Calculated properties

DFT-HSE06 gives rhombohedral ordered Na0.5Li0.5CuTe (No. 160) a volume per atom of 21.7 Å^3/atom.
r²SCAN+rVV10 predicts that rhombohedral BaOsCl6 (No. 166) has a net magnetization of 0.00 μB/atom.
DFT-PBEsol predicts that orthorhombic YCr2H6 (No. 51) has a theoretical density of 4.75 g/cm^3 and a N(E_F) of 0.28 per eV per atom.
DFT-PBEsol gives cubic Sc2TcPt (No. 225) a volume per atom of 16.5 Å^3/atom.
In experiments on Li2MnO3 (C2/m), the optical gap is 2.03 eV (roughly, at an unstated temperature, from the optical absorption edge). r²SCAN+U gives orthorhombic Li2MnO3 (No. 71) a calculated E_g of 1.36 eV.
As measured, ZnSb (Pbca) has a thermal conductivity of 1.6 W/(m K) (thermoelectric material). Boltzmann equation in r²SCAN predicts that CdSb-type zinc monoantimonide has a directionally averaged lattice thermal conductivity κ_L at room temperature from the r2SCAN phonon BTE of 2.54 W/m-K, a highest-to-lowest directional ratio of lattice thermal conductivity κ_l at room temperature obtained by solving the BTE with r2SCAN force constants of 1.25 and a lowest directional κ_L at room temperature (r2SCAN, phonon BTE) of 2.19 W/m-K.
r²SCAN+rVV10 predicts that rhombohedral NaLaHgSe3 (No. 160) has an electron density-of-states effective mass of 0.17 m_e, a minimum directional electron effective mass of 0.13 m_e, an effective electron mass m_n* in the direction of largest mass of 0.36 m_e, an energy of the next band above the CBM at the same k-point, relative to the CBM of 2.29 eV, a hole density-of-states effective mass of 1.84 m_e and a hole effective mass in the lightest direction of 0.78 m_e.
r²SCAN+rVV10 with independent particles and HSE06's gap, at long wavelengths predicts that hexagonal InGaO3 (No. 194) has an IPA birefringence Δn(0) in the static limit of 0.024 and an independent-particle refractive index in the long-wavelength limit of 1.94.
DFT-r2SCAN predicts that orthorhombic BaCa2Au5 (No. 65) has a net magnetization of 0.00 μB/atom.
DFT-r2SCAN gives orthorhombic PtSbS (No. 29) a theoretical density of 9.24 g/cm^3, a signed distance to the hull of all other phases (positive above) of 37 meV per atom, a cohesive energy (E_coh) of 4.18 eV/atom and a N(E_F) of 0.23 per eV per atom.
a fit to the RPA's screening (on r²SCAN's bands) gives trigonal CaMg5P4 (No. 164) a range-separation parameter μ of 1.19 Å⁻¹.
DFT-r2SCAN predicts that HfVNiRh5 (P4/mmm) has a signed distance to the hull of all other phases (positive above) of -20 meV per atom and a N(E_F) of 0.63 per eV per atom.
DFT-PBEsol gives orthorhombic YSiH (No. 63) a ρ_ph(300 K) along the most conductive axis of 10.58 micro-ohm cm, a ratio of the largest to the smallest principal resistivity of 2.55, an electron-phonon resistivity at 77 K in the Ziman approximation of 1.83 micro-ohm cm, a phonon-limited temperature coefficient of resistivity α (300 K) of 0.444 % per K, a Drude scattering time τ at room temperature of 24.9 fs and a PBEsol plasma energy of 3.49 eV.
DFT-r2SCAN predicts that pyrochlore lutetium titanate has a volume per atom of 11.4 Å^3/atom.
r²SCAN+rVV10 predicts that orthorhombic PbBrF (lead bromofluoride) (No. 62) has a theoretical density of 7.41 g/cm^3, a signed distance to the hull of all other phases (positive above) of 22 meV per atom and a cohesive energy (E_coh) of 3.68 eV/atom.
r²SCAN+rVV10 predicts that AlSiSe3 (R-3) has a highest hole effective mass in any crystal direction of 1.05 m_e, an energy separation between the highest and second-highest valence bands at the VBM k-point of 0.87 eV, a minimum interband spacing to the next-higher band over near-edge electron states of 0.89 eV, a minimum splitting between the top two valence bands near the VBM of 0.56 eV and an avg. intralayer hole eff. mass of 1.05 m_e.
anisotropic Eliashberg theory in PBEsol gives orthorhombic BaAg2 (No. 74) a superconducting transition temperature from anisotropic Eliashberg theory of 0.0 K.
DFT-r2SCAN gives CaY2Sb2Te3 (I4/mmm) a volume per atom of 30.2 Å^3/atom.
DFT-PBE gives Tl2Sn2Se3 (R-3m) an E_f of -0.41 eV/atom.
rev-vdW-DF2 gives tetragonal SrMgSi (No. 129) a theoretical density of 3.04 g/cm^3, a signed distance to the hull of all other phases (positive above) of -58 meV per atom and a N(E_F) of 0.07 per eV per atom.
DFT-r2SCAN predicts that FeNi3H (Pm-3m) has a highest magnetic moment on any atom of 3.38 Bohr magnetons, a volume magnetization μ_0M of 1.25 T, an abs(P(E_F)) of 44 % and a min(E_non-FM) − E_FM of 26 meV per magnetic atom.
DFT-r2SCAN gives tetragonal KCu2Si2 (No. 139) a volume per atom of 17.5 Å^3/atom.
a calculation of masses (PBEsol's bands fitted to HSE06's, without spin-orbit coupling) predicts that NaZn2ScO4 (R-3m) (carriers: electrons) has a HSE06 electron effective mass along the lightest direction of 0.32 m_e, a m*_DOS,e (HSE06) of 0.36 m_e, an assured HSE06 electron DOS effective mass of 0.36 m_e and a minimum same-k energy spacing from the lowest conduction band to the next near the conduction band minimum in HSE06 of 1.36 eV.
DFT-r2SCAN gives tetragonal LaOI (lanthanum oxyiodide) (No. 129) (remark: without LO-TO splitting) a top zone-centre optical mode of 464 cm-1.